Simulation summary

rhombohedral La2CdPtO6 [R-3], +1.2% [1-100] uniaxial strain / GGA-PBEsol / computed bandgap energy: 1.79 eV
orthorhombic TiRu4Ge3 [Pmmm] / AM05 / D(E) averaged from about 0.2 eV below to about 0.2 eV above E_F: 0.210 states/eV per atom
hexagonal YPt2Sb [P63/mmc] / HSE06 hybrid DFT / D(E) averaged from about 0.2 eV below to about 0.2 eV above E_F: 0.558 states/eV per atom
Ir3GaGe2 [P6/mmm] / MACE-MPA-0 (machine-learned potential) / elastic constant C44: 48.19 GPa / Voigt-Reuss-Hill Poisson ratio ν_VRH: 0.330 / isotropic aggregate V_P: 4.713 km/s / v_t (polycrystal): 2.376 km/s / Debye temperature Θ_D from the average sound velocity: 307.8 K
cubic Sb [Im-3m], 2 GPa / vdW-DF / average volume per atom: 29.0 Å3/atom; vs experiment: Sb (R-3m) at ambient pressure: volume 30.14 Å³/atom (diffraction)
monoclinic In3Al2As2Sb3 [Cm], +2% biaxial strain parallel to (001) / r2SCAN meta-GGA / average volume per atom: 30.7 Å3/atom
tetragonal Cs2MnF5 [P4/mmm], +1.5% biaxial strain parallel to (001) / GGA-PBEsol (remark: not the ground state) / average volume per atom: 21.6 Å3/atom
orthorhombic CsNpAgS3 [Cmcm], +2.4% biaxial strain parallel to (001) / PET-OMat-S (machine-learned potential) / strain energy E_s: 6.226 meV atom⁻¹ / average in-plane stress (tensile positive): 1.406 GPa
trigonal Pb5ZnSTe5 [P3m1] / HSE06 hybrid DFT / computed direct gap E_g,dir: 1.477 eV
C8H18N2Te4 [C2/m] / rev-vdW-DF2 / direction-averaged hole mass m_h (harmonic mean): 1.074 m₀
rhombohedral CsRb2Au3Sb2 [R-3m] / GGA-PBEsol (remark: without LO-TO splitting) / top zone-centre optical mode: 189 cm^-1
Al2B2P3Sb [P3m1] / GGA-PBEsol (remark: without LO-TO splitting) / top zone-centre optical mode: 746 cm^-1
cubic HfPdCoGa [F-43m] / HSE06 hybrid DFT / formation energy per atom: -0.77 eV/atom
C8H18N2O4 [C2/m], at 4 GPa / PET-OMat-S+D3(BJ) (machine-learned potential) / softest optical mode frequency at q = 0 (negative if unstable): -49.71 cm^-1
ScTiRu6B [I-4m2] / GGA-PBEsol / average volume per atom: 13.5 Å3/atom
cubic Sn [Pm-3m] / HSE06 hybrid DFT / average volume per atom: 28.4 Å3/atom; vs experiment: Sn (I41/amd): volume 27.05 Å³/atom (diffraction)
ScMn2Ga4 [I4/mmm] / MACE-MPA-0 (machine-learned potential) / softest optical mode frequency at q = 0 (negative if unstable): 88.06 cm^-1
tetragonal Mg3CdSn2O6 [P4mm] / HSE06 hybrid DFT / computed direct gap E_g,dir: 2.151 eV
monoclinic Sn4H8N2S2 [C2/c] / DSH / computed direct gap E_g,dir: 3.743 eV
trigonal Nb3CrAl2C2 [P3m1] / HSE06 hybrid DFT / D(E) averaged from about 0.2 eV below to about 0.2 eV above E_F: 0.303 states/eV per atom / VRH shear modulus G: 123.1 GPa / aggregate Young's modulus Y (VRH): 304.0 GPa / elastic constant C11: 334.1 GPa / elastic constant C12: 105.3 GPa / elastic constant C13: 133.2 GPa
tetragonal MoCoPt2 [P4/mmm] / r2SCAN meta-GGA / D(E) averaged from about 0.2 eV below to about 0.2 eV above E_F: 0.885 states/eV per atom / mean Fermi speed: 3.376 10⁵ m/s / spin polarization ratio near the Fermi energy: 25.11 % / highest spin magnetic moment among all atomic sites: 1.710 μ_B
triclinic CF5NS2 [P-1], 6 GPa / r2SCAN+D3(BJ) / average volume per atom: 11.5 Å3/atom; vs experiment: CF5NS2 (P-1) at ambient pressure: volume 15.72 Å³/atom (diffraction)
rhombohedral VMoBr6 [R-3] / GGA-PBEsol / D(E) averaged from about 0.2 eV below to about 0.2 eV above E_F: 0.649 states/eV per atom / spin polarization ratio near the Fermi energy: 99.96 % / highest spin magnetic moment among all atomic sites: 2.107 μ_B
InGa4N2As3 [R3m] / GGA-PBEsol / average volume per atom: 18.8 Å3/atom